Simulation summary

Formula; Symmetry; System; Method; Result; experiment
Ga₂AlN₃ (gallium aluminum nitride); P3m1; C substitutional on N (C_N) (site 1 of 6), on 1 of 24 sublattice sites; DFT-PBEsol; "a-axis lattice constant 3.162 Å; c 15.46 Å; average distance from the dopant site to its 4 nearest neighbors 1.955 Å; change in cell volume per atom 0.658 %"; -
N7 O1 Si6; P1; intermediate pair configuration; DFT-PBE; "a-axis lattice constant 5.722 Å; unit-cell parameter b 7.818 Å; c 7.829 Å; d_min(O–O) 3.100 Å"; -
Ge2 Mg1 O6 Zn1; R3; Li substitutional on Mg (Li_Mg), on 1 of 4 sublattice sites; DFT-PBE; "a-axis lattice constant 5.020 Å; c 14.01 Å; average distance from the dopant site to its 6 nearest neighbors 2.178 Å; change in cell volume per atom -0.256 %"; -
Pb2Sn4S3Se3; Pm; Sb substituting for Sn (site 2 of 4), 12.5% Sb; DFT-PBE; "a-axis lattice constant 7.364 Å; unit-cell parameter b 4.280 Å; c 10.37 Å; average distance from the dopant site to its 6 nearest neighbors 2.931 Å; change in cell volume per atom -0.621 %"; -
HgCdS₂ (mercury cadmium sulfide); P6₃mc; -; DFT-PBEsol; "a-axis lattice constant 4.148 Å; c 13.51 Å"; -
GaAl₃O₆ (gallium aluminum oxide); R3; Si substitutional on Al (Si_Al) (site 2 of 3), on 1 of 12 sublattice sites; DFT-PBE; "a-axis lattice constant 4.896 Å; c 13.24 Å; average distance from the dopant site to its 6 nearest neighbors 1.852 Å; change in cell volume per atom 0.971 %"; -
cotunnite-type SrH₂; -; -; DFT-PBEsol; "a-axis lattice constant 6.247 Å; unit-cell parameter b 3.813 Å; c 7.201 Å"; a = 6.382, b = 3.874, c = 7.322 Å (powder X-ray diffraction, on the paper's own axes)
Ca3Hf3Al2C2; P-4m2; W substituting for Hf (12-fold site), 8.33% W; DFT-PBE; "a-axis lattice constant 4.635 Å; c 9.434 Å; average distance from the dopant site to its 2 nearest neighbors 2.153 Å; change in cell volume per atom -1.328 %"; -
R8 Ge; R-3; under +2.4% of biaxial strain in the (0001) plane; DFT-PBE; "a-axis lattice constant 10.26 Å; c 5.886 Å"; -
A15 V₃As; -; -; DFT-PBEsol; "a-axis lattice constant 4.672 Å; volumetric mass density 7.417 g/cc; average nearest-neighbor distance 2.405 Å; V–neighbour distance averaged over the 14 closest atoms 2.715 Å"; a = 4.75 Å (A15)